We ran r2SCAN-L on V₄Ir₄Zn₃Cu (I4mm, no. 107) (remark: doubtful: it includes the strain energy of another functional's geometry) and found that its E_form is -0.38 eV/atom.
We ran DFT-HSE06 on Cd₃Zn₂Se₄Te (R3m, no. 160) and found that its E_form is -0.72 eV/atom.
When Mg2Hf2SbAs (Cmcm) (+1% biaxial strain in the (001) plane) is calculated with optB88-vdW, the theoretical bandgap energy is 0.00 eV.
We ran BLYP on Fe2WCSn (P4/mmm) (+1% biaxial strain in the (001) plane) and found that its electronic DOS in a window of about ±0.2 eV centered on the Fermi energy is 0.605 states/eV per atom, its spin polarization near the Fermi level is -47.42 % and its highest spin moment of any atom is 1.928 μB.
We ran PBEsol+D3(BJ) on La2PbI2 (R-3m) (+1% biaxial strain in the (001) plane, other dimensions held) and found that its electron band mass is 0.36 mₑ.
When Cr₆C₅ (C2/m, no. 12) is calculated with SevenNet-l3i5 (machine-learned potential), the E_form is -0.09 eV/atom.
When Mg₃ZnV₂O₈ (R3̄m, no. 166) (-1.2% axial strain in the [0001] direction) is calculated with DFT-HSE06, the highest spin moment of any atom is 1.092 μB.
When NbS2 (R-3m) (-2% uniaxial strain along [11-20]) is calculated with rVV10, the electronic DOS in a window of about ±0.2 eV centered on the Fermi energy is 0.624 states/eV per atom, the average Fermi velocity is 4.201 10⁵ m/s, the elastic strain energy is 3.212 meV atom⁻¹ and the applied uniaxial stress (σ > 0 for tension) is -2.671 GPa.
When Zr₅TaRu₈Ga₂ (P2/m, no. 10) is calculated with SevenNet-l3i5 (machine-learned potential), the cell volume per atom is 16.6 A^3/atom.
We ran GW (G₀W₀@r2SCAN) on C₃₀H₁₈ (P2₁/c, no. 14) (6 GPa) and found that its theoretical minimum direct band gap is 3.454 eV.
We ran r2SCAN+rVV10 on Sr2NiTaO6 (Fm-3m) (spins ferromagnetic) and found that its net spin moment is 0.10 μ_B/atom.
When CsO₃Cl (R3m, no. 160) is calculated with AM05, the electron band mass is 1.45 mₑ.
When TiRuO3 (R3c) is calculated with vdW-DF2, the electron band mass is 1.87 mₑ.
When V₂CrS₄Se₂ (P3m1, no. 156) (+2.25% (0001) biaxial strain) is calculated with r2SCAN+rVV10, the net spin moment is 0.43 μ_B/atom.
We ran r2SCAN+SOC on Ca₅Mg₄Al (P4/mmm, no. 123) and found that its E_form is -0.11 eV/atom.
We ran MACE-MPA-0 (machine-learned potential) on Pd₂Co₃Ni₂ (R3m, no. 160) and found that its cell volume per atom is 12.5 A^3/atom.
When MnFeCoPt (I4̄m2, no. 119) (fixed MnFeCoNi cell) is calculated with DFT (LDA), the electronic DOS in a window of about ±0.2 eV centered on the Fermi energy is 1.492 states/eV per atom, the average Fermi velocity is 2.930 10⁵ m/s, the spin polarization near the Fermi level is 3.11 % and the highest spin moment of any atom is 0.749 μB.
We ran DFT-PBEsol on CoAgPtNiAl4 (Pmmm) and found that its electronic DOS in a window of about ±0.2 eV centered on the Fermi energy is 0.433 states/eV per atom, its spin polarization near the Fermi level is -7.63 % and its highest spin moment of any atom is 0.346 μB.
We ran MACE-MPA-0 (machine-learned potential) on langasite-type Ca₃Al₃Si₂NbO₁₄ and found that its E_form is -3.15 eV/atom.
When Ga₂Al₂P₃Sb (R3m, no. 160) is calculated with DFT-PBEsol, the K0 is 71 GPa.
We ran DFT-HSE06 on Zr4Se3S (C2) and found that its cell volume per atom is 19.2 A^3/atom.
When NbRh (P4/mmm, no. 123) is calculated with TM, the cell volume per atom is 15.5 A^3/atom. In experiments on it, the volume is 15.38 Å³/atom (diffraction).
When Nb₃Ru (Cmcm, no. 63) (+3% (001) biaxial strain) is calculated with WC, the electronic DOS in a window of about ±0.2 eV centered on the Fermi energy is 0.628 states/eV per atom.
We ran rev-vdW-DF2 on Zr₄S₂Se₅Te (P3m1, no. 156) (-0.75% (0001) biaxial strain) and found that its electronic DOS in a window of about ±0.4 eV centered on the Fermi energy is 0.214 states/eV per atom, its elastic strain energy is 1.053 meV atom⁻¹ and its average in-plane stress (tensile positive) is -0.893 GPa.